vacancy-ordered double perovskite Rb2ZrI6 in Fm-3m, no. 225
functional: HSE06
theoretical least direct gap: 2.54 eV

NaNiO2 in P2/c
functional: r²SCAN
theoretical least direct gap: 0.63 eV

orthorhombic cesium platinum nitride Cs2PtN2 in Immm, no. 71
functional: HSE06
theoretical least direct gap: 1.89 eV

trigonal lanthanum titanium oxide La2Ti3O9 in P-3m1, no. 164
functional: r²SCAN
theoretical least direct gap: 2.46 eV

defect chalcopyrite cadmium thioaluminate
functional: r²SCAN
theoretical least direct gap: 3.45 eV
experimental value: band gap = 3.94 eV (single crystal, 85 K, transmittance and reflectance)

monoclinic rhodium niobium oxide RhNbO4 in C2/m, no. 12
functional: HSE06
theoretical least direct gap: 2.28 eV

CsLaTa2O7 in P4/mmm
functional: r2SCAN+rVV10
theoretical least direct gap: 2.97 eV

rhombohedral Ca3Bi6Te2Cl8 in R-3m, no. 166
functional: HSE06
theoretical least direct gap: 1.82 eV

triclinic MnTeO2F4 in P-1, no. 2
functional: r2SCAN+U
theoretical least direct gap: 2.01 eV

tetragonal sodium indium telluride NaInTe2 in I4/mcm, no. 140
functional: HSE06
theoretical least direct gap: 1.59 eV
density: 5.16 g/cm³
energy above competing phases: 19 meV/atom

orthorhombic cesium gold oxide CsAuO2 in Cmcm, no. 63
functional: HSE06+D3
theoretical least direct gap: 3.75 eV
density: 6.57 g/cm³
energy above competing phases: 14 meV/atom

cubic Tl2TeBr6 in Fm-3m, no. 225
functional: HSE06
theoretical least direct gap: 2.64 eV
experimental value: Tl2TeBr6 (P4/mnc): optical gap = 2.06 eV (optical)